{"compound": "arsenic(III) telluride", "space_group": "C2/m", "experimental value": "band gap 1.0 eV (298 K)", "method": "PBE+D3(BJ)", "remark": "doubtful: the k-points may have missed a band edge, or a crossing of bands", "theoretical widest band gap in the vicinity of the Fermi level [eV]": 0.315, "theoretical E_LUMO − E_HOMO [eV]": 0.315}
{"compound": "PbFCl-type SrFBr(100)", "system": "10.4 Å thick film", "method": "rVV10", "IP [eV]": 5.8}
{"compound": "WTiO4", "space_group": "Pmn21", "system": "(100) surface, 7.1 Å film", "method": "GGA-PBEsol", "electron work function [eV]": 3.7}
{"compound": "In2GaSb3", "space_group": "P3m1", "method": "GGA-PBEsol", "electronic DOS in a window of about ±0.4 eV centered on the Fermi energy [states/eV per atom]": 0.073}
{"compound": "stishovite (SiO2)", "space_group": "P42/mnm", "system": "neutral O vacancy, 24-atom cell", "experimental value": "undoped SiO2 (P42/mnm): optical gap 8.75 eV (single crystal, 290 K, optical absorption threshold)", "method": "RPBE", "theoretical widest band gap in the vicinity of the Fermi level [eV]": 3.764, "theoretical E_LUMO − E_HOMO [eV]": 3.764}
{"compound": "Ti4Al2CN(11-20)", "space_group": "P-3m1", "system": "7.6 Å thick film", "method": "GGA-PBE", "nearest-neighbor distance averaged over all atoms [angstrom]": 2.215, "slab thickness d between the centres of the outermost atoms [angstrom]": 6.040, "minimum atomic pair distance r_min [angstrom]": 1.949}
{"compound": "PdNiSi2(010)", "space_group": "Pmn2_1", "system": "16.1 Å thick film", "method": "GGA-PBEsol", "γ_surf [J m⁻²]": 1.9}
{"compound": "zinc tin trioxide", "system": "(001) film, ~12 Å thick, outermost O replaced by Se", "method": "r²SCAN", "theoretical band gap Eg [eV]": 0.0}